crystal & symmetry & system & method & remark & result & measured \\
\hline
CsKTe & F-43m & on the lattice of CsKSe & PET-OMAD-S+D3(BJ) (machine-learned potential) & - & Voigt–Reuss–Hill shear modulus 1.69 GPa; Hill-averaged Young's modulus 4.97 GPa; C11 34.51 GPa; C12 26.15 GPa; C44 0.82 GPa & - \\
ordered PtS$_{0.5}$Te$_{0.5}$ & - & two-dimensional crystal, uniaxial ε = +0.5% along the shortest lattice translation & WC & - & calculated energy gap 0.00 eV & - \\
CdI2-type iron(II) bromide & P$\bar{3}$m1 & +0.5% uniaxial strain parallel to [11$\bar{2}$0] & rev-vdW-DF2 & - & cell parameter a 3.675 Å; unit-cell parameter c 6.208 Å; density ρ 4.916 g/cc; average nearest-neighbor distance 2.600 Å; minimum distance from Br to its nearest neighbors 2.600 Å; d$_{max}$ from Br to its first coordination shell 2.606 Å & unstrained FeBr2 (C6, P-3m1): density = 4.636 g/cm³; unstrained FeBr2 (CdI2 type, P-3m1): a = 3.78 Å \\
monoclinic ZrO2 & P21/c & -1% biaxial strain in the (001) plane & rigid-ion Morse (force field) & - & mean atomic volume 11.7 Å³ per atom & unstrained ZrO2 (P21/c): volume = 11.88 Å³/atom (diffraction) \\
cubic PtNiSi & F$\bar{4}$3m & - & DFT-PBEsol & - & lowest optical phonon frequency at Γ (imaginary shown as negative) 209.9 cm-1 & - \\
TiSSe & - & two-dimensional crystal, uniaxial strain of -2.4% in the sheet plane, transverse to the shortest primitive vector & MACE-MPA-0 (machine-learned potential) & - & E$_{strain}$ 4.956 meV atom⁻¹; uniaxial membrane stress (negative in compression) -1.898 N/m & - \\
rhombohedral Fe$_{2}$CoMn & R3m & biaxially strained by -1.5% in the (0001) plane & LAK & - & average DOS within approximately ±0.2 eV of the Fermi level 0.648 states/eV per atom; average Fermi velocity 3.690 10⁵ m/s; degree of spin polarisation around E$_{F}$ -45.21 %; maximum spin magnetic moment on a single atom 2.903 μ_B & - \\
WReO6 & - & sheet & DFT-r2SCAN & doubtful & electron work function 6.95 eV & - \\